Simulation summary

- PrPt3B (P4mm, No. 99): r2SCAN meta-GGA V/N 17 Å³/atom; vs observed: volume 16.15 Å³/atom (diffraction)
- MgTaO2N (P21/m, No. 11): r2SCAN+rVV10 V/N 11 Å³/atom
- sulvanite-type copper vanadium telluride: r2SCAN+rVV10 V/N 25 Å³/atom
- TbCoSn2 (Cmcm, No. 63): r2SCAN meta-GGA V/N 22 Å³/atom